Simulation summary

Within DD-PBE0, monoclinic AlGaI8Li2 (space group C2, #5) ([001] axis strained uniaxially by +1.5%) is found to have a theoretical bandgap energy of 4.91 eV.

Within HSE06, monoclinic Ca2Cs4STe3 (space group Cm, #8) is found to have a theoretical bandgap energy of 2.97 eV.

Within HSE06+D3(BJ), BiAs3S2Te4 (space group R3m) (on the lattice of BiSb3S2Te4) is found to have a theoretical bandgap energy of 0.61 eV.

tetragonal BrK3O (space group P4/mbm, #127) was studied in LDA, where its theoretical bandgap energy equals 0.76 eV.

Within HSE06, orthorhombic AuRu2Sc3 (space group Cmmm, #65) is found to have a theoretical bandgap energy of 0.00 eV.

Within HSE06, rutile tin dioxide (space group P42/mnm, #136) ([001] axis strained uniaxially by -3%) is found to have a theoretical bandgap energy of 3.13 eV. In experiments on unstrained SnO2 (P42/mnm), the band gap is 3.5 eV (approximate).

Within HSE06, trigonal germanium nitride (Ge3N4) (space group P31c, #159) is found to have a theoretical bandgap energy of 3.81 eV.

tetragonal F4O2Rb2Te (space group I4/m, #87) ([001] axis strained uniaxially by -0.8%) was studied in LDA, where its theoretical bandgap energy equals 3.35 eV.

monoclinic BiK3MgO6Zn (space group C2, #5) was studied in HSE06, where its theoretical bandgap energy equals 3.30 eV.

Within r²SCAN, tetragonal BiInNi2Ti2 (space group I-42d, #122) is found to have a theoretical bandgap energy of 0.47 eV.

tetragonal AlIn6P7 (space group I-4m2, #119) was studied in HSE06, where its theoretical bandgap energy equals 1.65 eV.

cubic InMgZn (space group F-43m, #216) was studied in LDA, where its theoretical bandgap energy equals 0.00 eV.

SrYPt2Zn2 (space group P-3m1) was studied in r²SCAN, where its theoretical bandgap energy equals 0.00 eV.

monoclinic La3O6Y (space group Cm, #8) was studied in HISS, where its theoretical bandgap energy equals 6.06 eV.

tetragonal Ir2LiZr (space group P4/mmm, #123) was studied in HSE06, where its theoretical bandgap energy equals 0.00 eV.

tetragonal O8Si3Ti (space group P-4, #81) (same cell size and shape as GeSi3O8) was studied in HISS, where its theoretical bandgap energy equals 7.50 eV.

Ba2BiNbO6 (space group R-3) was studied in WC, where its theoretical bandgap energy equals 2.10 eV. When Ba2BiNbO6 (double perovskite, R-3) is measured, the band gap is 2.8 eV (film, 300 K, UV-vis-NIR absorption).

Within SCAN, ZnAlAsS (space group R3m) (-2.4% biaxial strain in the (0001) plane) is found to have a theoretical bandgap energy of 1.75 eV.

Within HSE06, PtNi3Si2 (space group P4mm) is found to have a theoretical bandgap energy of 0.00 eV.

Within HSE06, tetragonal Ag2SiSnSr (space group I4mm, #107) (same cell size and shape as SrMg2SnSi) is found to have a theoretical bandgap energy of 0.00 eV.

Within DD-RSH-CAM+SOC, rhombohedral BaLi2Na2P2 (space group R-3m, #166) is found to have a theoretical bandgap energy of 1.76 eV.

Within HSE06, tetragonal AsBaFe2Sb (space group I4mm, #107) (same cell size and shape as BaMn2SbAs) (remark: doubtful: it relaxed to a cell whose proportions differ from the given one's by over 8%) is found to have a theoretical bandgap energy of 0.00 eV.

orthorhombic tin disulfide (SnS2) (space group Pnnm, #58) (same cell size and shape as PbS2) was studied in GGA-PBEsol, where its theoretical bandgap energy equals 0.20 eV. When SnS2 (P-3m1) is measured, the band gap is 2.22 eV (single crystal, n-type, grown by chlorine vapor transport).

monoclinic yttrium disilicide (YSi2) (space group C2/m, #12) was studied in r2SCAN+SOC, where its theoretical bandgap energy equals 0.00 eV. Measurements on YSi2 (phase not stated) find a band gap of 0 eV (metallic, no gap).